Calculated properties

In2ZrBr6 (P4/mnc) | HSE06 | calculated band gap 2.91 eV
K3BaSbTe (P-6m2) | HSE06 | calculated band gap 1.54 eV
MgGa2Te4 (I-42m) | HSE06 | calculated band gap 1.35 eV
ZnSc2S4 (Fd-3m) | HSE06 | calculated band gap 1.54 eV; vs lab value: band gap 2.07 eV (powder, diffuse reflectance)
Ba₂AsCl (#194) | G0W0 with spin-orbit coupling | calculated band gap 2.30 eV
CsRbSn₂O₃ (#166) | HSE06 | calculated band gap 1.83 eV
CsHIF₇ (#2) | HSE06 | calculated band gap 6.44 eV
CaB₃C₂N (#5) | HSE06 | calculated band gap 1.02 eV
BeGeO3 (C2/m) | r2SCAN | calculated band gap 3.81 eV
Ga2TeSe2 (I41md) | GW (G0W0@r2SCAN) | calculated band gap 3.01 eV
BaMg₂Ge₂O₇ (#15), without spin polarization | r2SCAN | calculated band gap 4.43 eV
CsCd4AsS3 (P3m1) | HSE06 | calculated band gap 0.16 eV
NaCdVO₄ (#63) | r2SCAN | calculated band gap 3.56 eV
KYS₂ (#166) | HSE06 | calculated band gap 3.32 eV; vs lab value: KYS2 (R-3m): band gap 4.01 eV (doped, band edge in photoluminescence excitation)
LiCaNb (#129) | r2SCAN | calculated band gap 0.00 eV
ZnIn₂I₄ (#4) | HSE06 | calculated band gap 2.97 eV
LiSr₂TcH₆ (#225) | HSE06 | calculated band gap 2.99 eV
HgBrF (#164) | GW (G0W0@r2SCAN) | calculated band gap 4.02 eV
MgGe₃Te₄ (#160) | HSE06 | calculated band gap 0.73 eV
CuReO₄ (#152) | HSE06 | calculated band gap 2.66 eV
ordered TlW₀.₅Mo₀.₅O₄ (#143) | DD-r2SCANH with spin-orbit coupling | calculated band gap 5.32 eV
spinel CdIn₂Se₄ | HSE06 | calculated band gap 1.09 eV; vs lab value: CdIn2Se4 (phase not stated): band gap 1.55 eV (298 K)
defect chalcopyrite HgIn₂Te₄ | HSE06 | calculated band gap 1.30 eV; vs lab value: band gap 0.86 eV
RaSeO₄ (#88) | r2SCAN | calculated band gap 4.48 eV